Calculated properties

Calculations on the orthorhombic ZnBeO$_{2}$ (100) surface in Pna2$_{1}$ with r2SCAN yield an ionization potential of 6.43 eV. With r2SCAN+rVV10, we obtain for the rhombohedral Ga$_{3}$PSe$_{3}$ (10$\bar{1}$4) surface in R3m a surface energy per unit area of 0.70 J m-2. With r2SCAN+rVV10, we obtain for the orthorhombic InSn$_{2}$S$_{4}$ (100) surface in Cmmm a vacuum work function of 4.84 eV. Calculations on monoclinic ZnNi$_{4}$O$_{5}$ in C2/m with r2SCAN+U yield a largest atomic magnetic moment of 1.67 μ_B, a magnetisation μ$_{0M}$ of 0.00 T and a min(E$_{non}$-FM) − E$_{FM}$ of -81 meV per magnetic atom. Calculations on rhombohedral PbSn(BO$_{3}$)$_{2}$ in R$\bar{3}$ with HSE06 yield a formation energy of -2.02 eV atom⁻¹. Calculations on SrCr3(P2O7)2 in P21/c with r2SCAN+U yield a largest atomic magnetic moment of 3.17 μ_B, a magnetisation μ$_{0M}$ of 0.00 T and a min(E$_{non}$-FM) − E$_{FM}$ of -9 meV per magnetic atom. With r2SCAN, we obtain for the hexagonal La$_{3}$CSb (11$\bar{2}$0) surface in P6$_{3}$/mmc a surface energy per unit area of 0.64 J m-2. Calculations on Ba5As3O in I4/mcm with r2SCAN yield a mean atomic volume of 33.0 A^3/atom. Calculations on the monoclinic Li$_{3}$Ni$_{7}$P$_{4}$ (112) surface in C2/m (non-spin-polarized) with r2SCAN yield a vacuum work function of 4.58 eV. With r2SCAN, with independent particles, we obtain for cubic ScHf$_{3}$N$_{4}$ in Pm$\bar{3}$m an imaginary refractive index k of the film at 248 nm of 0.69 and an index of refraction of the film at 248 nm of 2.55. With r2SCAN, we obtain for AgAlTe2 in I-42d a r2SCAN-BTE phonon thermal conductivity at room temperature, maximised over all directions of 1.65 W/m-K. Calculations on orthorhombic CaBiTaO$_{5}$ in Pbca with r2SCANh yield a magnetization M of 0.00 Bohr magnetons per atom. Calculations on tetragonal CdZnTe$_{2}$ in I$\bar{4}$2d with r2SCAN yield a calculated direct gap E$_{g}$^dir of 1.42 eV. With r2SCAN+rVV10, we obtain for monoclinic Si(SO$_{4}$)$_{2}$ in C2/c a mean atomic volume of 12.5 A^3/atom. Measurements on NbO (Pm-3m) find a volume of 12.44 Å³/atom (diffraction). With r2SCAN, we obtain for cubic NbO in Pm$\bar{3}$m a mean atomic volume of 12.5 A^3/atom. With r2SCAN+rVV10, we obtain for orthorhombic Cs$_{3}$Na$_{2}$I$_{5}$ in Immm a formation energy of -1.65 eV atom⁻¹. Calculations on the tetragonal BiAlSeCl$_{4}$ (101) surface in I$\bar{4}$ (alternative termination) with r2SCAN+rVV10 yield a surface energy per unit area of 0.25 J m-2. With r2SCAN, we obtain for rhombohedral Ce$_{3}$VO$_{6}$ in R$\bar{3}$ (remark: without scattering by electrons or spins) an aa component of the lattice thermal conductivity tensor at room temperature (BTE with r2SCAN force constants) of 5.67 W/m-K, a b-axis lattice thermal conductivity at room temperature from the Boltzmann transport equation with r2SCAN of 5.67 W/m-K, a c-axis κ$_{lat}$ at room temperature from first-principles Boltzmann transport (r²SCAN) of 4.23 W/m-K, a directionally averaged lattice thermal conductivity κ$_{l}$ at room temperature for a monoisotopic composition (Peierls–Boltzmann equation, r2SCAN) of 5.20 W/m-K and a r2SCAN-BTE phonon thermal conductivity at room temperature, maximised over all directions of 5.67 W/m-K. Calculations on V3MoO6 in R32 with r2SCAN+rVV10 yield a largest atomic magnetic moment of 1.42 μ_B and a magnetisation μ$_{0M}$ of 0.00 T. With an independent-particle absorption spectrum (r2SCAN, shifted to HSE06's gap), we obtain for orthorhombic Al$_{8}$SiO$_{14}$ in Pmc2$_{1}$ a calculated absorption onset offset E$_{onset}$ − E$_{g}$ of 1.33 eV, a Δn(589 nm) of 0.005 and a real part of the complex refractive index at 589 nm of 1.61. Calculations on rhombohedral Ca$_{2}$Rh$_{3}$In in R$\bar{3}$m with r2SCAN yield a theoretical density of 7.29 g/cm^3, an energy above the convex hull of competing phases of 9 meV atom⁻¹, an atomization energy per atom of 4.34 eV atom⁻¹ and a DOS at E$_{F}$ of 0.52 per eV per atom. With r2SCAN, we obtain for NdBr2Cl in Pm a clamped-ion permittivity ε$_{∞}$ computed with the r2SCAN functional of 4.09. Calculations on trigonal Ba$_{5}$V$_{5}$O$_{14}$ in P$\bar{3}$m1 (gap: own, wavelength: 365, period: 100, width: 30, height: 150) with r2SCAN with the gap of VASP's r2SCAN, with independent particles yield an index of refraction of the film at 365 nm of 2.23 and an imaginary refractive index k of the film at 365 nm of 0.11. Calculations on TmZnSn2 in P4/nmm with r2SCAN yield a width of the photon-energy range with indefinite permittivity of 0.00 eV, a CIELAB chroma of 3, a CIELAB L* of 80, an a* of -1, a CIE 1976 colour parameter b* of -3 and a lowest principal plasma energy of 4.24 eV. Calculations on the orthorhombic CaIrSn$_{2}$ (170) surface in Cmcm with r2SCAN yield a vacuum work function of 3.46 eV. With r2SCAN+rVV10, we obtain for AgHgAsO4 in Fdd2 a shear elastic modulus of 13 GPa and a Young's modulus of 37 GPa. Calculations on Mg₂CdWO₆ in R3 with r2SCAN with the gap of HSE06, with independent particles yield a highest principal refractive index n$_{max}$ (λ → ∞) of 2.07 and a single-oscillator energy E$_{0}$ of 8.1 eV. In experiments on Li2O2 (P63/mmc), the optical gap is 3.0 eV (powder, 295 K, UV/Vis diffuse reflectance). Calculations on hexagonal Li2O2 in P63/mmc with G0W0 with the Bethe-Salpeter equation (from r2SCAN) yield a calculated optical energy gap from BSE on top of G0W0 of 4.35 eV, a lowest direct excitonic transition energy from G₀W₀ and the Bethe–Salpeter equation of 4.35 eV and a calculated E$_{b}$ of the optical-gap exciton of 1.98 eV. Calculations on tetragonal Ca$_{4}$Te$_{3}$S in P$\bar{4}$m2 with HSE06 yield a calculated direct gap E$_{g}$^dir of 3.52 eV. Calculations on tetragonal Cu$_{3}$SbTe$_{4}$ in I$\bar{4}$2m with HSE06 yield a calculated band gap of 0.00 eV. With r2SCAN, we obtain for hexagonal BaGa$_{12}$O$_{19}$ in P6$_{3}$mc a theoretical density of 6.31 g/cm^3, an energy above the convex hull of competing phases of 0 meV atom⁻¹ and an atomization energy per atom of 4.99 eV atom⁻¹. With r2SCAN, from the elastic constants, we obtain for orthorhombic CsCuO$_{2}$ in Cmcm a compressional wave speed in the polycrystal of 3.48 km s⁻¹, a polycrystalline transverse sound velocity of 1.73 km s⁻¹ and a Debye temperature (T$_{D}$) derived from the elastic tensor of 178 K.